DFT results

Compound & Space group & System & expt. & Functional & Remark & Result \\
\hline
KScHf2O6 & #38 & - & - & HSE06 & - & computed smallest direct gap 5.557 eV \\
PdNiGe2 & #31 & +3.6% (001) biaxial strain, out-of-plane dimension fixed & - & PBE & - & avg. NN distance r_NN 2.482 Å; distance from palladium to the closest atom in its first coordination shell 2.473 Å; distance from palladium to the furthest atom in its first coordination sphere 3.058 Å \\
Gd2GeSi & #38 & biaxially strained by -0.8% in the (001) plane & - & PBEsol & - & average DOS within approximately ±0.2 eV of the Fermi level 0.666 states/eV per atom; mean Fermi speed 3.360 10⁵ m/s; spin polarisation near the Fermi level -24.22 %; highest spin magnetic moment among all atomic sites 6.885 Bohr magnetons; total energy per atom referenced to zero strain 1.941 meV per atom; mean in-plane stress (negative in compression) -1.614 GPa \\
germanium monotelluride & - & sheet & - & PBEsol & - & heat of formation 0.02 eV/atom \\
MgAg5Cd4 & #123 & - & - & r2SCAN & - & V/N 18.6 Å³/atom \\
Ta4Si3Ge & #65 & - & - & PET-OMAD-S (machine-learned potential) & - & bulk elastic modulus 180 GPa \\
bcc tungsten & - & - & Debye temperature 400 K (bcc) & PBEsol & - & Debye temperature derived from elastic moduli 377.5 K \\
K2Se3 & Cmc21 & - & - & PBE+D3(BJ) & - & electron effective mass m* 0.60 mₑ \\
CaIn2 & #194 & - & - & PBEsol & - & average DOS within approximately ±0.2 eV of the Fermi level 0.164 states/eV per atom \\
HfSi2O6 & C222 & +3.6% shear strain between [100] and [001] & - & PBE & - & electron effective mass m* 0.59 mₑ \\
LiAgSnNi3O8 & R3m & - & - & PBEsol & - & density 5.967 g/cm^3; avg. NN distance r_NN 1.945 Å; lattice constant a 5.844 Å; c lattice constant 15.18 Å; mean distance d_avg of the 6 nearest atoms from the Sn site 2.096 Å \\
Pb2MgMoO6 & #12 & - & - & PBE & - & ΔE relative to I4/m -2.94 meV per atom \\
InCuO & Cmme & at 6 GPa & - & PBEsol & - & V/N 14.4 Å³/atom \\
ZrTaTi2Si4 & #65 & - & - & LDA & - & average DOS within approximately ±0.2 eV of the Fermi level 0.578 states/eV per atom \\
Cd8Se7Te & C2/m & - & - & r2SCAN & - & mean distance d_avg of the 6 nearest atoms from the Cd site 2.875 Å \\
Ti2W2RuCu3 & #107 & - & - & MACE-MPA-0 (machine-learned potential) & without LO-TO splitting & ω_max(Γ) 241 1/cm \\
Sn & Pm-3m & at 0.5 GPa & Sn (I41/amd) at ambient pressure: shear modulus 21 GPa (polycrystal, rolled); Sn (body-centred tetragonal, I41/amd) at ambient pressure: Young's modulus 55 GPa & r2SCAN & - & density of states at the Fermi level 0.540 states/eV per atom; shear modulus (VRH average) 17.24 GPa; Hill Young's modulus E_H 46.93 GPa; elastic stiffness coefficient c11 129.4 GPa; elastic stiffness coefficient c12 20.03 GPa; elastic stiffness coefficient c44 5.85 GPa \\
Sc2GaAl2Sb5 & #44 & - & - & LDA & - & electron effective mass m* 0.80 mₑ \\
AgSe3 & P4/mmm & - & - & PBE+D4 & - & heat of formation 0.11 eV/atom \\
Ba2GaTaO6 & #123 & +2.4% (100) biaxial strain, out-of-plane dimension fixed & - & r2SCAN & without LO-TO splitting & ω_max(Γ) 666 1/cm \\
MgZnHf2O6 & #146 & - & - & SevenNet-0+D3(BJ) (machine-learned potential) & - & heat of formation -2.99 eV/atom \\
cubic strontium titanium oxide & #221 & uniaxially strained by +1.5% along [001] & unstrained SrTiO3 (Pm-3m): volume 11.91 Å³/atom (diffraction) & PET-OMat-S (machine-learned potential) & - & V/N 12.4 Å³/atom \\
L12 FeNi3 & - & - & - & SevenNet-0 (machine-learned potential) & without LO-TO splitting & ω_max(Γ) 293 1/cm \\
MoGeC2 & #156 & - & - & LDA & - & average DOS within approximately ±0.2 eV of the Fermi level 0.425 states/eV per atom \\
NaCuSc2Te4 & P4/mmm & - & - & PET-OMAD-S (machine-learned potential) & without LO-TO splitting & ω_max(Γ) 254 1/cm \\
SnGe & #186 & - & - & LDA & - & density 5.759 g/cm^3; avg. NN distance r_NN 2.613 Å; lattice constant a 4.263 Å; c lattice constant 7.012 Å; minimum pair distance r_min around Sn sites 2.613 Å \\
wurtzite beryllium telluride & #186 & - & BeTe (F-43m): band gap 2.8 eV & RPBE & - & computed band gap 2.36 eV \\
ZrSSe & #164 & - & - & PBE+D3(BJ) & - & bulk elastic modulus 42 GPa \\
hafnium germanate & #115 & - & - & PBEsol & without LO-TO splitting & ω_max(Γ) 739 1/cm \\
SnSi7C8 & Pm & +6.75% shear strain between [010] and [001] & - & r2SCAN & - & static dielectric constant 10.6 \\
HgSiO3 & C2/m & at 6 GPa & - & HSE06 & - & computed band gap 1.89 eV \\
V6BiSb & #187 & - & - & PET-OMat-S (machine-learned potential) & - & V/N 16.1 Å³/atom \\